- ReWS<sub>4</sub> (P-6m2): LDA density of states within about 0.2 eV of the Fermi energy 0.631 states/eV per atom
- Nb<sub>2</sub>SrPbO<sub>6</sub> (P4/mmm): PBE density of states within about 0.2 eV of the Fermi energy 0.326 states/eV per atom
- AlZn (Fd-3m): WC (remark: doubtful) density of states within about 0.2 eV of the Fermi energy 0.347 states/eV per atom
- In<sub>4</sub>Au (Ccce), under biaxial strain of +1% in the (010) plane: vdW-DF2 density of states within about 0.2 eV of the Fermi energy 0.502 states/eV per atom, average in-plane normal stress (+ tensile, − compressive) 0.327 GPa
- PdPt3 (R-3m), on the lattice of PdNi3: PW91 density of states within about 0.2 eV of the Fermi energy 1.171 states/eV per atom, mean Fermi velocity ⟨v<sub>F</sub>⟩ 5.327 10⁵ m/s
- CoNiO4, sheet: LDA density of states within about 0.2 eV of the Fermi energy 0.489 states/eV per atom, spin polarisation near the Fermi level -75.49 %, largest local spin magnetic moment μ<sub>spin</sub> 0.714 μB
- Co3RhAl4 (Im-3m), -0.75% biaxial strain in the (110) plane: PBE density of states within about 0.2 eV of the Fermi energy 0.403 states/eV per atom, E(ε) − E(0) 1.750 meV atom⁻¹, average in-plane normal stress (+ tensile, − compressive) -2.987 GPa
- Ni<sub>2</sub>Fe<sub>2</sub>Mn (P4/mmm), -1.5% uniaxial deformation along [001]: PBE (remark: doubtful) density of states within about 0.2 eV of the Fermi energy 1.037 states/eV per atom, spin polarisation near the Fermi level 10.83 %, largest local spin magnetic moment μ<sub>spin</sub> 2.625 μB, E(ε) − E(0) 1.504 meV atom⁻¹, tension-positive uniaxial stress -2.745 GPa
- HfWZr<sub>2</sub>Si<sub>4</sub> (Pm): r2SCAN density of states within about 0.2 eV of the Fermi energy 0.433 states/eV per atom
- Ni<sub>2</sub>PdPtSi<sub>4</sub> (Pm), under biaxial strain of +2% in the (001) plane, other dimensions fixed: PBEsol density of states within about 0.2 eV of the Fermi energy 0.299 states/eV per atom
- ZnPtCa<sub>2</sub> (Amm2), +1.6% uniaxial deformation along [010]: PBE density of states within about 0.2 eV of the Fermi energy 0.564 states/eV per atom, mean Fermi velocity ⟨v<sub>F</sub>⟩ 4.901 10⁵ m/s, E(ε) − E(0) 0.491 meV atom⁻¹, tension-positive uniaxial stress 0.597 GPa
- Pb<sub>3</sub>C<sub>2</sub>Ge (I-4m2): PBEsol density of states within about 0.2 eV of the Fermi energy 0.249 states/eV per atom
- Sn<sub>2</sub>CuAg<sub>5</sub> (Pm): PBE+D3(BJ) (remark: doubtful: the k-mesh, or the interpolation on it, may be too coarse) density of states within about 0.2 eV of the Fermi energy 0.256 states/eV per atom
- SnRuZrMg (F-43m): PBE density of states within about 0.2 eV of the Fermi energy 0.450 states/eV per atom, mean Fermi velocity ⟨v<sub>F</sub>⟩ 3.386 10⁵ m/s
- CdPbSSe (Pmm2): WC density of states within about 0.2 eV of the Fermi energy 0.103 states/eV per atom
- B2 MnNi, under biaxial strain of -2% in the (001) plane: LDA density of states within about 0.2 eV of the Fermi energy 0.668 states/eV per atom, mean Fermi velocity ⟨v<sub>F</sub>⟩ 3.892 10⁵ m/s, spin polarisation near the Fermi level -55.36 %, largest local spin magnetic moment μ<sub>spin</sub> 3.578 μB, average in-plane normal stress (+ tensile, − compressive) -0.044 GPa
- Mo<sub>2</sub>ReTaP<sub>4</sub> (Pmm2): r2SCAN density of states within about 0.2 eV of the Fermi energy 0.342 states/eV per atom
- HfTaSe4 (C2/m), -2% biaxial strain in the (001) plane: PBE+D3(BJ) density of states within about 0.2 eV of the Fermi energy 0.347 states/eV per atom, E(ε) − E(0) 5.574 meV atom⁻¹, average in-plane normal stress (+ tensile, − compressive) -2.072 GPa
- InCr<sub>2</sub> (I4/mmm), shear strain of +5.4% between the [100] and [001] directions: r2SCAN density of states within about 0.2 eV of the Fermi energy 0.804 states/eV per atom, mean Fermi velocity ⟨v<sub>F</sub>⟩ 3.191 10⁵ m/s, E(ε) − E(0) 12.75 meV atom⁻¹, τ<sub>shear</sub> 5.207 GPa
- WSnTe<sub>8</sub> (P422), with the lattice vectors of TiWTe<sub>8</sub>: rVV10 density of states within about 0.2 eV of the Fermi energy 0.734 states/eV per atom
- NbZrPbSnO<sub>6</sub> (Imm2), +1.5% uniaxial deformation along [100]: PBEsol density of states within about 0.2 eV of the Fermi energy 0.277 states/eV per atom, E(ε) − E(0) 0.898 meV atom⁻¹, tension-positive uniaxial stress 1.459 GPa
- Mo<sub>2</sub>Nb (I4/mmm): PBEsol density of states within about 0.2 eV of the Fermi energy 0.483 states/eV per atom, mean Fermi velocity ⟨v<sub>F</sub>⟩ 7.555 10⁵ m/s
- MoCoSi (F-43m), -2% biaxial strain in the (001) plane: PBEsol density of states within about 0.2 eV of the Fermi energy 1.360 states/eV per atom, mean Fermi velocity ⟨v<sub>F</sub>⟩ 1.905 10⁵ m/s, spin polarisation near the Fermi level 26.12 %, largest local spin magnetic moment μ<sub>spin</sub> 0.267 μB, E(ε) − E(0) 12.76 meV atom⁻¹, average in-plane normal stress (+ tensile, − compressive) -7.342 GPa
- Cu2Br3I (P-6m2): LDA density of states within about 0.2 eV of the Fermi energy 0.904 states/eV per atom
- Al<sub>5</sub>Pt<sub>3</sub>Co<sub>2</sub> (Cmmm): r2SCAN density of states within about 0.2 eV of the Fermi energy 0.310 states/eV per atom, spin polarisation near the Fermi level -0.53 %, largest local spin magnetic moment μ<sub>spin</sub> 1.127 μB
- GeSi<sub>3</sub>C<sub>4</sub> (Pmm2), under biaxial strain of -1% in the (001) plane: LAK density of states within about 0.2 eV of the Fermi energy 0.169 states/eV per atom
- La2CuS4 (I4/mmm): PBE (remark: doubtful) density of states within about 0.2 eV of the Fermi energy 0.182 states/eV per atom
- AlCo<sub>2</sub>Ti (P4/mmm): PBEsol density of states within about 0.2 eV of the Fermi energy 0.601 states/eV per atom, mean Fermi velocity ⟨v<sub>F</sub>⟩ 2.960 10⁵ m/s, spin polarisation near the Fermi level 31.55 %, largest local spin magnetic moment μ<sub>spin</sub> 0.463 μB; vs experiment: AlCo2Ti (Fm-3m): ordered moment 0.35 μB (for Co)
- MnInO<sub>3</sub> (P6<sub>3</sub>/mmc), in the ferromagnetic phase: PBEsol density of states within about 0.2 eV of the Fermi energy 0.164 states/eV per atom, spin polarisation near the Fermi level -13.57 %, largest local spin magnetic moment μ<sub>spin</sub> 2.981 μB; vs experiment: MnInO3 (P63cm): ordered moment 3.25 μB (for Mn, at 1.5 K, by neutron diffraction, on a powder)
- RuZrSr<sub>2</sub>O<sub>6</sub> (I4/m): PBE density of states within about 0.2 eV of the Fermi energy 0.272 states/eV per atom, spin polarisation near the Fermi level -98.78 %, largest local spin magnetic moment μ<sub>spin</sub> 1.409 μB
- Ti2Sn (P63/mmc), +1% biaxial strain in the (0001) plane, other dimensions held: PBEsol (remark: doubtful) density of states within about 0.2 eV of the Fermi energy 0.640 states/eV per atom
- B1 CdTe: PW91 density of states within about 0.2 eV of the Fermi energy 0.445 states/eV per atom, mean Fermi velocity ⟨v<sub>F</sub>⟩ 5.354 10⁵ m/s